Relaxed structures from a DFT study of interstitial Ta in Si2CN4 (Aea2)

They can include metastable forms and reference structures, such as a clean host or a free molecule. Learned potentials proposed many of the starting structures, and made any amorphous part.

A periodic cell (C12N48Si24Ta, charge +2, atomic moments summing to 0.7 μB), relaxed in r2SCAN with forces of up to 0.21 eV/Å left:
85
Lattice="10.9346 0 0 5.4673 -6.963 -7.2743 5.4673 6.963 -7.2743" pbc="T T T"
C 10.927 0.039 -14.285
C 16.266 0.074 -14.216
N 13.522 -1.203 -11.976
N 19.402 -1.162 -11.85
C 14.148 -0.103 -11.941
C 18.961 -0.054 -11.873
N 13.644 1.18 -11.927
N 18.428 1.059 -11.842
Ta 15.584 1.435 -11.8
N 15.715 -3.035 -11.37
N 16.312 1.278 -9.764
Si 13.147 -4.219 -9.698
Si 7.666 -4.146 -9.701
Si 10.423 -2.858 -9.699
Si 15.836 -2.81 -9.678
Si 11.463 2.771 -9.706
Si 16.939 2.931 -9.664
Si 8.743 4.122 -9.727
Si 14.185 4.085 -9.71
C 10.961 -0.054 -9.483
C 16.263 0.05 -9.507
N 11.052 1.151 -9.506
N 10.857 -1.253 -9.396
N 16.17 -1.118 -9.307
N 17.083 -3.745 -8.958
N 8.893 -3.181 -8.955
N 12.993 3.106 -8.952
N 10.257 3.779 -8.968
N 11.603 -3.899 -8.944
N 14.328 -3.191 -8.945
N 7.517 3.167 -8.949
N 15.709 3.842 -8.932
Si 5.988 -4.119 -7.285
Si 11.442 -4.109 -7.261
Si 8.719 -2.762 -7.302
Si 14.172 -2.824 -7.268
Si 13.134 2.808 -7.254
Si 7.681 2.854 -7.254
Si 10.392 4.155 -7.306
Si 15.87 4.188 -7.243
N 10.742 5.878 -7.174
N 5.656 -5.734 -6.95
N 8.318 -1.161 -7.006
N 13.704 -1.228 -6.98
C 8.192 0.038 -7.041
C 13.573 -0.026 -6.994
N 8.049 1.231 -7.021
N 16.174 5.82 -7.019
N 13.426 1.172 -6.95
N 10.827 -5.668 -6.612
N 10.274 -3.043 -6.554
N 12.983 -3.867 -6.532
N 7.512 -3.744 -6.545
N 15.704 -3.147 -6.537
N 6.161 3.205 -6.525
N 11.633 3.281 -6.52
N 8.904 3.825 -6.529
N 14.359 3.779 -6.519
Si 7.616 -4.184 -4.903
Si 13.127 -4.213 -4.86
Si 4.921 -2.831 -4.856
Si 10.414 -2.656 -4.888
Si 6.018 2.786 -4.854
Si 11.449 2.931 -4.844
Si 14.23 4.124 -4.842
Si 8.68 4.2 -4.839
C 5.417 -0.028 -4.612
C 10.838 0.124 -4.579
N 5.655 1.151 -4.65
N 11.014 1.307 -4.606
N 5.165 -1.207 -4.516
N 10.642 -1.071 -4.481
N 6.17 -3.777 -4.105
N 11.599 -3.728 -4.125
N 9.011 -3.409 -4.112
N 3.436 -3.331 -4.101
N 7.539 3.112 -4.097
N 12.971 3.224 -4.092
N 4.794 3.744 -4.095
N 8.231 -1.272 -2.437
N 2.861 -1.218 -2.276
C 8.161 -0.072 -2.293
C 2.702 -0.02 -2.257
N 2.534 1.174 -2.187
N 8.071 1.118 -2.11

A periodic cell (C12N48Si24Ta, charge +4, net moment 1 μB), relaxed in HSE06:
85
Lattice="10.9346 0 0 5.4673 -6.963 -7.2743 5.4673 6.963 -7.2743" pbc="T T T"
C 10.952 0.021 -14.272
C 16.318 -0.042 -14.279
N 13.83 -0.995 -11.879
C 13.706 0.206 -11.875
N 19.361 -1.195 -11.775
C 19.181 -0.007 -11.835
N 19.007 1.179 -11.834
N 13.591 1.383 -11.817
Si 7.626 -4.196 -9.703
Si 10.382 -2.855 -9.708
Si 15.855 -2.836 -9.687
N 16.274 -1.216 -9.75
Si 11.453 2.81 -9.703
Si 16.886 2.769 -9.698
Si 8.704 4.132 -9.692
Si 14.209 4.191 -9.686
Si 13.127 -4.021 -9.647
C 16.384 -0.03 -9.581
N 10.783 -1.228 -9.519
C 10.973 -0.037 -9.539
N 11.17 1.149 -9.513
N 16.502 1.15 -9.383
N 8.874 -3.252 -8.967
N 7.498 3.099 -8.971
N 12.962 3.266 -8.96
N 15.714 3.82 -8.957
N 11.607 -3.847 -8.945
N 17.052 -3.804 -8.943
N 14.338 -3.106 -8.908
N 10.203 3.733 -8.927
Si 11.47 -4.204 -7.257
Si 8.731 -2.901 -7.316
Si 7.608 2.8 -7.324
Si 13.155 2.858 -7.296
Si 10.378 4.132 -7.28
Si 15.866 4.195 -7.277
Si 5.946 -4.126 -7.25
Si 14.159 -2.755 -7.221
N 8.404 -1.173 -7.194
N 11.161 -5.852 -7.054
N 5.582 -5.747 -6.963
N 13.759 -1.145 -6.959
C 8.266 -0.026 -7.04
C 13.633 0.045 -7.016
N 13.492 1.237 -7
N 5.394 5.784 -6.986
N 10.531 5.761 -6.905
N 8.218 1.206 -6.77
N 6.116 3.13 -6.551
N 12.969 -3.794 -6.515
N 7.464 -3.702 -6.516
N 10.224 -3.231 -6.531
N 15.693 -3.106 -6.514
N 11.626 3.216 -6.541
N 14.347 3.842 -6.534
N 8.867 3.634 -6.423
Si 10.427 -2.881 -4.867
Si 5.964 2.813 -4.877
Si 11.49 2.849 -4.898
Si 14.177 4.157 -4.854
Si 8.694 4.407 -4.875
Si 13.149 -4.172 -4.839
Si 7.648 -3.983 -4.836
Si 4.9 -2.76 -4.843
C 10.909 -0.033 -4.755
Ta 8.73 1.73 -4.782
N 10.95 -1.201 -4.744
C 5.807 0.01 -4.661
N 6.375 1.127 -4.654
N 10.759 1.221 -4.728
N 5.313 -1.06 -4.626
N 11.608 -3.831 -4.095
N 6.144 -3.666 -4.079
N 3.395 -3.126 -4.102
N 8.882 -2.987 -4.114
N 12.935 3.173 -4.106
N 7.499 3.335 -4.104
N 4.726 3.641 -4.093
N 10.077 3.586 -4.108
N 8.347 1.324 -2.718
C 8.384 0.109 -2.385
N 2.462 1.123 -2.268
N 8.447 -1.04 -2.153
C 2.66 -0.056 -2.178
N 2.844 -1.236 -2.053

A periodic cell (C12N48Si24Ta, charge +3), relaxed in HSE06:
85
Lattice="10.9346 0 0 5.4673 -6.963 -7.2743 5.4673 6.963 -7.2743" pbc="T T T"
C 10.981 -0.008 -14.275
C 16.295 -0.018 -14.276
N 13.813 -1.05 -11.867
C 13.688 0.153 -11.869
N 19.415 -1.166 -11.79
C 19.155 0.007 -11.846
N 18.896 1.175 -11.847
N 13.564 1.328 -11.82
Si 7.656 -4.209 -9.697
Si 13.141 -4.079 -9.667
Si 10.405 -2.863 -9.689
Si 15.87 -2.865 -9.677
N 16.271 -1.24 -9.707
Si 11.458 2.798 -9.684
Si 16.895 2.771 -9.705
Si 8.7 4.104 -9.674
Si 14.219 4.148 -9.679
C 16.386 -0.047 -9.584
N 10.796 -1.238 -9.459
C 10.975 -0.046 -9.484
N 11.157 1.142 -9.462
N 16.507 1.137 -9.433
N 11.63 -3.864 -8.943
N 17.076 -3.824 -8.936
N 8.898 -3.269 -8.95
N 14.354 -3.172 -8.91
N 7.508 3.06 -8.937
N 12.972 3.236 -8.945
N 10.214 3.733 -8.913
N 15.718 3.783 -8.935
Si 8.741 -2.915 -7.297
Si 7.629 2.761 -7.283
Si 13.177 2.857 -7.277
Si 10.396 4.147 -7.269
Si 15.896 4.163 -7.265
Si 11.466 -4.179 -7.239
Si 5.962 -4.15 -7.242
Si 14.174 -2.775 -7.228
N 8.367 -1.193 -7.184
N 5.598 -5.775 -6.963
N 11.155 -5.832 -7.031
N 13.824 -1.142 -7.042
C 8.26 -0.051 -6.985
C 13.647 0.042 -7.024
N 13.477 1.232 -6.964
N 5.437 5.755 -6.992
N 10.486 5.789 -6.926
N 8.21 1.175 -6.683
N 12.968 -3.776 -6.507
N 7.475 -3.734 -6.504
N 10.231 -3.207 -6.518
N 15.697 -3.147 -6.506
N 6.14 3.111 -6.526
N 11.674 3.289 -6.528
N 14.381 3.83 -6.517
N 8.911 3.595 -6.4
Si 5.976 2.773 -4.854
Si 11.555 2.858 -4.898
Si 8.695 4.357 -4.854
Si 13.107 -4.151 -4.829
Si 7.655 -4.017 -4.821
Si 4.889 -2.81 -4.826
Si 10.421 -2.735 -4.85
N 10.902 -1.114 -4.763
C 10.374 0.017 -4.76
N 10.893 1.27 -4.788
Ta 8.975 1.67 -4.762
Si 14.224 4.178 -4.84
N 5.194 -1.133 -4.567
C 5.607 -0.023 -4.595
N 6.106 1.098 -4.58
N 11.592 -3.764 -4.082
N 6.139 -3.722 -4.07
N 3.397 -3.195 -4.072
N 8.87 -3.036 -4.092
N 12.98 3.214 -4.083
N 7.534 3.251 -4.115
N 10.115 3.584 -4.101
N 4.775 3.685 -4.082
N 8.363 1.26 -2.751
C 8.408 0.055 -2.378
N 2.505 1.11 -2.28
C 2.66 -0.077 -2.198
N 2.813 -1.261 -2.065
N 8.463 -1.083 -2.111

A periodic cell (C12N48Si24Ta, charge +2, net moment 1 μB), relaxed in HSE06:
85
Lattice="10.9346 0 0 5.4673 -6.963 -7.2743 5.4673 6.963 -7.2743" pbc="T T T"
C 11.024 -0.028 -14.382
C 16.237 0.063 -14.328
C 13.523 0.056 -12.394
N 13.698 -1.245 -12.147
N 19.335 -1.112 -11.862
C 19.185 0.078 -11.896
N 19.044 1.269 -11.896
N 13.477 1.107 -11.698
Si 13.146 -4.165 -9.661
Si 7.664 -4.104 -9.737
Si 10.411 -2.802 -9.687
Si 15.869 -2.818 -9.698
Si 11.473 2.793 -9.686
Si 16.925 2.789 -9.717
Si 8.722 4.121 -9.68
Si 14.204 4.146 -9.708
N 16.293 -1.21 -9.478
C 16.424 -0.019 -9.488
N 10.741 -1.177 -9.398
C 10.91 0.011 -9.394
N 16.575 1.169 -9.444
N 11.059 1.2 -9.324
N 17.088 -3.815 -8.957
N 10.253 3.821 -8.954
N 15.724 3.769 -8.951
N 11.623 -3.786 -8.94
N 8.899 -3.237 -8.94
N 14.355 -3.151 -8.944
N 7.513 3.134 -8.941
N 12.975 3.215 -8.941
Si 5.976 -4.11 -7.275
Si 11.493 -4.095 -7.266
Si 8.706 -2.888 -7.263
Si 14.205 -2.739 -7.275
Si 7.654 2.69 -7.283
Si 13.165 2.889 -7.272
Si 15.923 4.092 -7.288
Si 10.399 4.172 -7.293
N 5.543 -5.812 -7.101
N 5.778 5.7 -7.081
N 10.226 5.904 -7.052
N 11.211 -5.809 -7.02
N 8.294 -1.262 -7.012
N 13.905 -1.095 -7.032
C 8.226 -0.069 -7.013
C 13.704 0.088 -7.017
N 8.167 1.136 -6.959
N 13.508 1.272 -6.942
Ta 7.976 5.894 -6.882
N 8.818 3.828 -6.553
N 7.5 -3.892 -6.527
N 12.98 -3.699 -6.517
N 10.22 -3.234 -6.513
N 15.705 -3.174 -6.506
N 6.156 3.084 -6.514
N 11.648 3.325 -6.517
N 14.39 3.899 -6.539
Si 11.478 2.847 -4.864
Si 7.671 -4.244 -4.816
Si 13.144 -4.078 -4.846
Si 4.964 -2.812 -4.823
Si 10.382 -2.81 -4.846
Si 5.971 2.781 -4.815
Si 8.702 4.086 -4.788
Si 14.223 4.224 -4.847
N 10.74 -1.162 -4.652
C 10.937 0.021 -4.692
N 11.14 1.206 -4.686
N 5.401 -1.206 -4.561
C 5.472 -0.01 -4.57
N 5.534 1.187 -4.513
N 6.138 -3.837 -4.092
N 11.626 -3.755 -4.098
N 8.874 -3.198 -4.104
N 3.408 -3.079 -4.085
N 7.503 3.111 -4.075
N 12.985 3.245 -4.118
N 4.794 3.825 -4.099
N 10.231 3.769 -4.099
N 2.54 1.145 -2.353
C 2.68 -0.015 -2.195
N 8.44 -1.178 -2.136
C 8.246 0.004 -2.146
N 8.067 1.19 -2.082
N 2.776 -1.213 -1.863

A periodic cell (C12N48Si24Ta, charge +1), relaxed in HSE06 with forces of up to 0.14 eV/Å left:
85
Lattice="10.9346 0 0 5.4673 -6.963 -7.2743 5.4673 6.963 -7.2743" pbc="T T T"
C 11.531 -0.022 -14.326
C 16.259 0.073 -14.322
C 13.54 0.112 -12.337
N 13.696 -1.198 -12.147
C 19.165 0.08 -11.891
N 18.991 1.266 -11.88
N 19.327 -1.109 -11.849
N 13.521 1.142 -11.609
Si 7.633 -4.109 -9.728
Si 13.126 -4.149 -9.654
Si 10.38 -2.806 -9.675
Si 15.864 -2.833 -9.67
Si 11.464 2.799 -9.668
Si 16.9 2.794 -9.704
Si 8.703 4.111 -9.667
Si 14.197 4.162 -9.68
C 16.408 -0.026 -9.482
N 16.547 1.164 -9.467
N 10.697 -1.173 -9.398
N 16.289 -1.219 -9.446
C 10.883 0.013 -9.391
N 11.049 1.2 -9.32
N 11.605 -3.767 -8.922
N 17.067 -3.847 -8.944
N 8.872 -3.245 -8.926
N 14.337 -3.147 -8.931
N 7.495 3.119 -8.935
N 12.963 3.22 -8.92
N 10.233 3.812 -8.936
N 15.711 3.774 -8.929
Si 5.927 -4.301 -7.257
Si 14.221 -2.754 -7.255
Si 7.625 2.679 -7.268
Si 13.151 2.896 -7.25
Si 15.948 4.129 -7.258
Si 10.356 4.176 -7.276
N 5.385 -5.912 -7.153
Si 11.477 -4.073 -7.249
Si 8.658 -2.914 -7.244
N 10.235 5.924 -7.057
N 11.217 -5.792 -7.008
N 8.253 -1.281 -6.996
N 13.946 -1.092 -7.021
C 8.203 -0.087 -7.013
C 13.701 0.084 -7.003
N 8.169 1.12 -6.978
N 5.895 5.624 -7.024
N 13.458 1.262 -6.927
Ta 7.944 6.02 -6.878
N 7.483 -3.941 -6.511
N 12.957 -3.671 -6.499
N 10.192 -3.228 -6.498
N 15.704 -3.226 -6.502
N 6.113 3.001 -6.505
N 11.621 3.342 -6.504
N 8.768 3.829 -6.545
N 14.384 3.894 -6.528
Si 7.664 -4.233 -4.797
Si 13.125 -4.074 -4.835
Si 4.953 -2.837 -4.836
Si 10.362 -2.793 -4.833
Si 5.952 2.763 -4.801
Si 11.449 2.872 -4.85
Si 8.672 4.124 -4.787
Si 14.209 4.226 -4.845
N 10.736 -1.144 -4.661
C 10.916 0.042 -4.687
N 11.106 1.23 -4.675
N 5.371 -1.214 -4.607
C 5.469 -0.023 -4.546
N 5.559 1.169 -4.418
N 6.131 -3.827 -4.068
N 11.607 -3.738 -4.085
N 8.855 -3.16 -4.086
N 3.399 -3.09 -4.072
N 7.478 3.147 -4.064
N 12.96 3.257 -4.109
N 4.768 3.808 -4.084
N 10.203 3.796 -4.087
N 2.567 1.147 -2.371
C 2.681 -0.018 -2.214
N 8.416 -1.167 -2.101
C 8.225 0.016 -2.13
N 8.018 1.197 -2.11
N 2.794 -1.207 -1.868

A periodic cell (C12N48Si24Ta, charge -1), relaxed in HSE06 with forces of up to 0.12 eV/Å left:
85
Lattice="10.9346 0 0 5.4673 -6.963 -7.2743 5.4673 6.963 -7.2743" pbc="T T T"
C 11.472 0.014 -14.339
C 16.292 0.016 -14.313
C 13.607 0.159 -12.482
N 13.763 -1.151 -12.218
N 19.317 -1.141 -11.851
C 19.156 0.049 -11.879
N 18.983 1.236 -11.848
N 13.561 1.152 -11.682
Si 7.659 -4.287 -9.703
Si 13.134 -4.136 -9.68
Si 15.883 -2.856 -9.674
Si 10.368 -2.848 -9.672
Si 11.458 2.785 -9.68
Si 16.906 2.792 -9.696
Si 14.191 4.153 -9.689
Si 8.693 4.197 -9.648
C 16.393 -0.029 -9.477
N 16.537 1.162 -9.451
N 10.717 -1.207 -9.423
N 16.267 -1.22 -9.446
C 10.908 -0.021 -9.418
N 11.082 1.165 -9.348
N 17.067 -3.861 -8.943
N 11.615 -3.793 -8.925
N 8.866 -3.261 -8.94
N 14.346 -3.163 -8.93
N 7.501 3.109 -8.949
N 12.962 3.204 -8.928
N 10.233 3.772 -8.944
N 15.701 3.766 -8.932
Si 5.914 -4.303 -7.261
Si 11.475 -4.145 -7.251
Si 8.666 -2.943 -7.267
Si 14.209 -2.788 -7.253
Si 7.628 2.687 -7.283
Si 13.143 2.873 -7.254
Si 10.361 4.139 -7.286
Si 15.922 4.152 -7.257
N 16.239 -5.879 -7.086
N 11.258 -5.839 -7.019
N 8.317 -1.293 -7.004
N 13.883 -1.13 -7.03
C 8.198 -0.105 -7.036
C 13.682 0.053 -7.02
N 8.092 1.095 -7.016
N 13.481 1.238 -6.963
N 5.772 5.659 -7.023
N 10.37 5.844 -7.011
Ta 7.848 5.978 -6.996
N 8.807 3.759 -6.55
N 7.459 -3.9 -6.518
N 12.958 -3.715 -6.492
N 10.196 -3.269 -6.506
N 15.699 -3.199 -6.501
N 6.116 3.034 -6.517
N 11.62 3.279 -6.507
N 14.367 3.861 -6.52
Si 7.665 -4.238 -4.824
Si 13.131 -4.095 -4.818
Si 4.942 -2.836 -4.829
Si 10.363 -2.818 -4.846
Si 5.974 2.784 -4.817
Si 11.448 2.85 -4.839
Si 8.689 4.186 -4.824
Si 14.182 4.176 -4.827
N 10.755 -1.174 -4.68
C 10.909 0.017 -4.697
N 11.045 1.21 -4.698
N 5.361 -1.212 -4.583
C 5.494 -0.022 -4.552
N 5.654 1.165 -4.473
N 6.132 -3.831 -4.075
N 11.599 -3.765 -4.085
N 8.849 -3.151 -4.095
N 3.397 -3.103 -4.066
N 7.483 3.209 -4.075
N 12.95 3.214 -4.091
N 4.759 3.777 -4.086
N 10.206 3.794 -4.091
N 2.586 1.051 -2.42
C 8.229 0.012 -2.172
N 8.046 1.195 -2.209
N 8.398 -1.174 -2.098
N 2.838 -1.223 -1.765
C 2.667 0.099 -1.571

A periodic cell (C12N48Si24Ta, charge -2, net moment 1 μB), relaxed in HSE06 with forces of up to 0.13 eV/Å left:
85
Lattice="10.9346 0 0 5.4673 -6.963 -7.2743 5.4673 6.963 -7.2743" pbc="T T T"
C 10.942 0.033 -14.289
C 16.397 0.015 -14.339
N 13.591 1.269 -11.954
N 13.704 -1.127 -11.862
C 19.08 -0.046 -11.873
C 13.652 0.076 -11.932
N 18.922 1.146 -11.878
N 19.232 -1.241 -11.823
Si 7.643 -4.18 -9.7
Si 13.166 -4.2 -9.679
Si 10.395 -2.874 -9.715
Si 15.863 -2.768 -9.692
Si 11.48 2.789 -9.715
Si 16.914 2.868 -9.698
Si 8.741 4.115 -9.708
Si 14.162 4.228 -9.674
N 10.81 -1.236 -9.562
C 10.94 -0.044 -9.536
N 11.088 1.148 -9.491
N 16.512 1.233 -9.468
N 16.183 -1.14 -9.37
C 16.36 0.045 -9.439
N 11.638 -3.809 -8.952
N 17.078 -3.754 -8.953
N 8.894 -3.237 -8.965
N 14.354 -3.179 -8.95
N 12.99 3.124 -8.952
N 10.252 3.749 -8.952
N 7.516 3.152 -8.941
N 15.704 3.832 -8.933
N 8.416 -1.036 -7.37
Si 6.012 -4.096 -7.265
Si 11.443 -4.117 -7.257
Si 14.192 -2.828 -7.27
Si 8.74 -2.674 -7.307
Si 13.104 2.796 -7.268
Si 10.4 4.153 -7.287
Si 15.832 4.185 -7.258
Si 7.655 2.79 -7.249
N 13.779 -1.203 -7.062
N 10.782 5.787 -7.052
N 5.717 -5.755 -7.02
N 11.061 -5.756 -7.016
C 13.618 -0.018 -7.018
N 13.454 1.169 -6.948
N 5.252 5.817 -6.943
N 8.003 1.224 -6.729
C 8.313 -0.052 -6.562
N 12.98 -3.805 -6.519
N 7.514 -3.665 -6.53
N 15.698 -3.179 -6.522
N 10.253 -3.116 -6.524
N 6.125 3.211 -6.525
N 11.586 3.165 -6.521
N 14.322 3.765 -6.515
N 8.866 3.853 -6.544
Si 7.712 -4.04 -4.863
Si 4.988 -2.727 -4.854
Si 5.983 2.772 -4.863
Si 8.729 4.245 -4.871
Si 13.142 -4.146 -4.835
Si 10.447 -2.659 -4.838
Si 11.319 2.749 -4.849
Si 14.133 4.081 -4.838
N 5.314 -1.108 -4.701
C 6.152 -0.152 -4.718
N 10.951 -1.058 -4.635
C 10.208 -0.013 -4.582
Ta 8.209 0.894 -4.591
N 10.414 1.299 -4.634
N 5.99 1.14 -4.505
N 6.181 -3.777 -4.104
N 11.636 -3.73 -4.094
N 3.462 -3.203 -4.104
N 8.912 -3.088 -4.091
N 12.904 3.069 -4.12
N 7.57 3.164 -4.137
N 4.734 3.701 -4.108
N 10.251 3.935 -4.114
C 8.153 -0.144 -2.689
N 8.149 1.155 -2.399
C 2.7 -0.039 -2.188
N 2.474 1.139 -2.151
N 2.921 -1.216 -2.146
N 8.285 -1.171 -1.944

A periodic cell (C12N48Si24Ta, charge -4, net moment 1 μB), relaxed in HSE06 with forces of up to 0.21 eV/Å left:
85
Lattice="10.9346 0 0 5.4673 -6.963 -7.2743 5.4673 6.963 -7.2743" pbc="T T T"
C 16.448 -0.002 -14.286
C 21.155 0.027 -13.738
C 20.057 0.15 -12.702
N 19.601 1.35 -12.333
N 19.551 -0.968 -12.132
N 13.772 -1.204 -11.892
C 13.649 -0.01 -11.894
N 13.538 1.183 -11.829
Si 13.291 -4.277 -9.691
Si 7.682 -4.18 -9.73
Si 10.459 -2.892 -9.692
Si 15.875 -2.753 -9.696
Si 11.459 2.816 -9.69
Si 16.952 2.883 -9.736
Si 8.687 4.266 -9.693
Si 14.202 4.259 -9.687
C 16.464 0.034 -9.479
N 11.107 1.148 -9.454
N 16.541 1.225 -9.483
N 10.827 -1.244 -9.366
N 16.384 -1.168 -9.411
C 10.957 -0.046 -9.442
N 11.695 -3.906 -8.974
N 17.017 -3.852 -8.959
N 14.349 -3.064 -8.965
N 7.534 3.155 -8.957
N 12.982 3.188 -8.959
N 15.741 3.836 -8.957
N 8.933 -3.284 -8.928
N 10.228 3.784 -8.945
N 16.208 -5.859 -7.275
Si 11.521 -4.144 -7.265
Si 8.721 -2.911 -7.26
Si 14.236 -2.755 -7.272
Si 7.658 2.788 -7.289
Si 13.129 2.848 -7.275
Si 10.387 4.157 -7.277
Si 5.88 -4.288 -7.212
Si 15.883 4.259 -7.238
N 8.305 -1.261 -7.084
C 8.179 -0.066 -7.084
N 8.031 1.128 -7.056
N 11.27 -5.802 -6.969
N 14.038 -1.097 -7.014
C 13.658 0.038 -7.041
N 13.294 1.175 -7.035
N 10.67 5.802 -6.988
N 5.231 5.783 -6.754
N 7.473 -3.87 -6.519
N 12.973 -3.627 -6.543
N 10.24 -3.242 -6.526
N 15.743 -3.126 -6.509
N 6.168 3.163 -6.527
N 11.616 3.224 -6.513
N 8.892 3.734 -6.517
N 14.389 3.677 -6.527
Si 13.317 -4.222 -4.911
Si 10.495 -2.712 -4.859
N 10.823 -1.056 -4.879
Si 8.728 4.128 -4.85
Si 14.275 4.364 -4.919
Si 7.711 -4.132 -4.823
Si 4.952 -2.802 -4.826
Si 6.017 2.827 -4.846
Si 11.509 2.864 -4.82
N 5.454 -1.196 -4.616
C 5.546 -0.004 -4.606
N 5.647 1.191 -4.572
N 11.107 1.281 -4.328
N 6.173 -3.798 -4.094
N 11.713 -3.788 -4.143
N 8.94 -3.156 -4.106
N 3.44 -3.082 -4.086
C 10.926 -0.017 -4.125
N 7.554 3.13 -4.091
N 13.011 3.351 -4.085
N 4.807 3.768 -4.082
N 10.26 3.864 -4.104
N 2.897 -1.088 -2.182
N 8.212 -1.107 -2.22
C 9.007 -0.086 -2.167
Ta 10.95 0.888 -2.185
N 2.153 1.13 -2.177
N 8.739 1.242 -2.244
C 1.968 -0.199 -2.14

A periodic cell (C12N48Si24Ta, net moment 1 μB), relaxed in HSE06 with forces of up to 0.13 eV/Å left:
85
Lattice="10.9346 0 0 5.4673 -6.963 -7.2743 5.4673 6.963 -7.2743" pbc="T T T"
C 11.517 0.012 -14.36
C 16.271 0.029 -14.318
C 13.571 0.127 -12.415
N 13.733 -1.18 -12.189
C 19.156 0.056 -11.881
N 18.978 1.241 -11.856
N 19.32 -1.133 -11.848
N 13.538 1.143 -11.657
Si 7.641 -4.196 -9.713
Si 13.132 -4.146 -9.672
Si 10.375 -2.837 -9.676
Si 15.87 -2.846 -9.676
Si 11.466 2.783 -9.677
Si 16.899 2.79 -9.699
Si 8.702 4.13 -9.658
Si 14.193 4.152 -9.687
C 16.39 -0.027 -9.479
N 16.526 1.164 -9.454
N 10.701 -1.199 -9.407
N 16.27 -1.219 -9.45
C 10.898 -0.015 -9.407
N 11.077 1.171 -9.342
N 11.612 -3.789 -8.927
N 17.066 -3.849 -8.947
N 8.872 -3.266 -8.935
N 14.341 -3.16 -8.932
N 7.498 3.101 -8.945
N 12.965 3.203 -8.925
N 10.236 3.779 -8.941
N 15.708 3.776 -8.934
Si 5.921 -4.301 -7.262
Si 11.474 -4.125 -7.255
Si 8.664 -2.94 -7.258
Si 14.211 -2.779 -7.255
Si 7.627 2.677 -7.277
Si 13.156 2.879 -7.253
Si 10.364 4.144 -7.28
Si 15.939 4.151 -7.26
N 16.275 -5.892 -7.122
N 11.227 -5.828 -7.022
N 8.294 -1.297 -7.009
N 13.897 -1.122 -7.023
C 8.195 -0.107 -7.029
C 13.691 0.061 -7.011
N 8.111 1.095 -6.997
N 5.84 5.652 -7.033
N 10.307 5.865 -7.028
N 13.485 1.245 -6.947
Ta 7.898 5.98 -6.947
N 7.466 -3.916 -6.517
N 12.957 -3.711 -6.5
N 10.196 -3.259 -6.506
N 15.701 -3.211 -6.505
N 6.119 3.027 -6.515
N 11.628 3.297 -6.506
N 8.799 3.772 -6.549
N 14.379 3.879 -6.524
Si 7.664 -4.239 -4.818
Si 13.126 -4.094 -4.829
Si 4.946 -2.843 -4.834
Si 10.364 -2.816 -4.844
Si 5.968 2.774 -4.815
Si 11.45 2.851 -4.844
Si 8.683 4.152 -4.812
Si 14.198 4.194 -4.835
N 10.75 -1.17 -4.675
C 10.915 0.02 -4.691
N 11.077 1.21 -4.679
N 5.346 -1.218 -4.575
C 5.478 -0.028 -4.55
N 5.618 1.161 -4.467
N 6.132 -3.834 -4.074
N 11.603 -3.76 -4.086
N 8.854 -3.162 -4.093
N 3.397 -3.107 -4.069
N 7.483 3.179 -4.073
N 12.959 3.224 -4.101
N 4.766 3.782 -4.086
N 10.206 3.789 -4.093
N 2.563 1.101 -2.394
C 8.224 0.008 -2.157
N 8.035 1.191 -2.171
N 8.396 -1.178 -2.101
N 2.818 -1.243 -1.79
C 2.652 0.021 -1.823

A periodic cell (C12N48Si24Ta, charge +5), relaxed in HSE06 with forces of up to 0.16 eV/Å left:
85
Lattice="10.9346 0 0 5.4673 -6.963 -7.2743 5.4673 6.963 -7.2743" pbc="T T T"
C 10.946 0.038 -14.293
C 16.171 -0.138 -14.002
N 19.341 -1.215 -11.8
N 13.719 -1.018 -11.788
C 19.173 -0.025 -11.813
C 13.62 0.2 -11.838
N 18.99 1.161 -11.771
N 13.523 1.376 -11.829
N 16.229 -1.169 -9.759
Si 7.624 -4.174 -9.705
Si 13.117 -4.032 -9.661
Si 10.396 -2.87 -9.701
Si 15.83 -2.793 -9.711
Si 11.476 2.787 -9.735
Si 16.903 2.799 -9.697
Si 8.719 4.169 -9.708
Si 14.217 4.175 -9.697
C 16.375 0.011 -9.569
N 10.841 -1.255 -9.483
C 10.99 -0.057 -9.529
N 11.14 1.139 -9.522
N 16.526 1.185 -9.364
N 17.039 -3.766 -8.976
N 8.871 -3.221 -8.972
N 7.522 3.135 -8.978
N 12.984 3.228 -8.978
N 10.249 3.775 -8.962
N 15.727 3.841 -8.968
N 11.584 -3.941 -8.931
N 14.326 -3.123 -8.92
Si 5.938 -4.109 -7.282
Si 8.736 -2.885 -7.322
Si 7.604 2.831 -7.334
Si 13.207 2.796 -7.319
Si 10.42 4.007 -7.316
Si 15.87 4.213 -7.285
Si 11.456 -4.256 -7.245
Si 14.135 -2.805 -7.231
N 8.477 -1.134 -7.154
N 11.038 -6.001 -6.959
N 5.598 -5.732 -7
C 8.313 0.012 -7.021
C 13.61 -0.022 -7.015
N 13.529 1.176 -7.026
N 5.365 5.804 -6.992
N 13.667 -1.218 -6.929
N 8.242 1.246 -6.743
N 6.127 3.158 -6.559
N 11.672 3.157 -6.561
N 12.967 -3.903 -6.525
N 7.455 -3.67 -6.537
N 10.22 -3.287 -6.527
N 15.674 -3.12 -6.529
N 14.362 3.811 -6.545
N 10.326 5.626 -6.483
N 8.908 3.591 -6.419
Si 9.227 4.84 -5.22
Si 7.633 -3.974 -4.861
Si 10.423 -2.879 -4.871
Si 4.893 -2.76 -4.866
Si 5.973 2.827 -4.883
Si 11.518 2.835 -4.897
Si 14.196 4.139 -4.865
Si 13.157 -4.195 -4.824
N 10.854 -1.151 -4.781
C 10.853 0.016 -4.761
Ta 8.643 1.908 -4.79
N 5.305 -1.064 -4.666
C 5.805 0 -4.72
N 6.374 1.117 -4.718
N 10.671 1.271 -4.697
N 10.132 3.7 -4.18
N 11.617 -3.804 -4.099
N 6.139 -3.659 -4.096
N 3.392 -3.119 -4.113
N 8.881 -3.001 -4.127
N 12.966 3.14 -4.12
N 7.484 3.276 -4.083
N 4.737 3.64 -4.087
N 8.39 1.311 -2.76
C 8.422 0.1 -2.407
N 8.447 -1.05 -2.182
N 2.469 1.149 -2.22
C 2.688 -0.025 -2.148
N 2.906 -1.203 -2.021
